1. M'-LuTaO4 (space group P2/c), -2% biaxial strain in the (100) plane: DFT-PBEsol volume 11.5 Å³/atom; vs experimental value: unstrained LuTaO4 (P2/c): volume 11.92 Å³/atom (diffraction)
2. MoCo₃Si₅ (space group P3m1, No. 156): DFT-PBEsol volume 13.0 Å³/atom
3. BaZnHgGa2 (space group Imm2): DFT-r2SCAN volume 23.6 Å³/atom
4. CrMnPt₆ (space group P4/mmm, No. 123), (110) in-plane biaxial strain of +1%: SevenNet-0 (machine-learned potential) volume 15.4 Å³/atom
5. CrAu5 (space group Pm): DFT-HSE06 volume 17.4 Å³/atom
6. ordered Hf₀.₆Ti₀.₄SSe (space group Cm, No. 8), (010) in-plane biaxial strain of -3%: r2SCAN+D3(BJ) volume 21.6 Å³/atom
7. Ti₅Rh₄Co (space group P4/mmm, No. 123): DFT-PBEsol volume 14.0 Å³/atom
8. N3I (space group Cmc21), at 4 GPa: rev-vdW-DF2 volume 16.5 Å³/atom